DFT results

crystal; space group; system; lab value; method; result
Al4Co2CuPt; P1, no. 1; +0.8% axial strain in the [001] direction; -; PET-OMAD-S (machine-learned potential); "energy relative to the unstrained structure 0.494 meV atom⁻¹; uniaxial stress (tension positive) 1.574 GPa"
Cd2SeTe; P3m1, no. 156; -; -; DFT (PBEsol); atomic volume 31 Å³ per atom
O8Si3Zr; C2/m, no. 12; -; -; DFT (PBEsol); atomic volume 9 Å³ per atom
O4SiTi; C2, no. 5; under biaxial strain of +2% in the (010) plane; -; DFT (PBEsol); "energy relative to the unstrained structure 1.730 meV atom⁻¹; mean in-plane stress σ∥ (positive = tensile) 1.120 GPa"
B2 LiMg; Pm-3m, no. 221; 6 GPa; -; revPBE; "DOS within ~0.2 eV of EF 0.390 states/eV per atom; mean Fermi speed 9.340 10⁵ m/s"
AgHfSn; P-62m, no. 189; -; -; DFT (r2SCAN); DOS within ~0.2 eV of EF 0.752 states/eV per atom
brannerite CdO6V2; -; under biaxial strain of +1% in the (010) plane; unstrained CdO6V2 (C2/m): volume = 12.01 Å³/atom (diffraction); DFT (PBEsol); atomic volume 12 Å³ per atom
sulvanite-type Cu3Se4Ta; -; +1.6% axial strain in the [111] direction; -; r2SCAN+D3(BJ); "lowest zone-centre optic mode frequency (negative when imaginary) 74.10 cm⁻¹; ε∞ (isotropic average) 6.772; zero-frequency electronic refractive index (directional average) 2.602; birefringence Δn (ne − no) 0.016"
HfSSe; P3m1; -; -; PBE+D3(BJ); "Hill shear modulus 27.26 GPa; Young's modulus (Voigt–Reuss–Hill average) 66.04 GPa; C11 132.5 GPa; C12 25.57 GPa; C13 8.55 GPa"
trigonal In2S3; P-3m1, no. 164; (0001)-plane biaxial strain: +2%, cell clamped out of plane; -; PBE+D3(BJ); "energy relative to the unstrained structure 7.950 meV atom⁻¹; mean in-plane stress σ∥ (positive = tensile) 2.793 GPa"
GaInO3; R3, no. 146; -; -; DFT (PBEsol); "Hill shear modulus 71.43 GPa; Young's modulus (Voigt–Reuss–Hill average) 185.3 GPa; C11 318.2 GPa; C12 135.8 GPa; C13 75.81 GPa"
FeMoPPb; Pm, no. 6; -; -; PET-OMat-S (machine-learned potential); "Hill shear modulus 43.98 GPa; Young's modulus (Voigt–Reuss–Hill average) 113.4 GPa"
K3RbSeTe4; Imm2, no. 44; under biaxial strain of -1.5% in the (001) plane; -; DFT (PBE); "cell parameter a 10.14 Å; b 10.21 Å; c-axis lattice parameter 14.75 Å; mass density 3.443 g/cm3; avg. NN distance rNN 3.075 Å; shortest center-to-vertex distance in the Rb coordination polyhedron 3.523 Å"
S2Zr; -; two-dimensional (2D) nanosheet, -1.5% in-plane biaxial strain; -; HSE06@PBE; calculated electronic band gap 2.0 eV
O4RuV; Cmmm, no. 65; under biaxial strain of -0.5% in the (001) plane; -; TPSS; DOS within ~0.2 eV of EF 0.560 states/eV per atom
Co8NbTi3; P-4m2, no. 115; +2% axial strain in the [110] direction; -; DFT (PBEsol); "DOS within ~0.4 eV of EF 1.441 states/eV per atom; energy relative to the unstrained structure 3.645 meV atom⁻¹; uniaxial stress (tension positive) 5.135 GPa"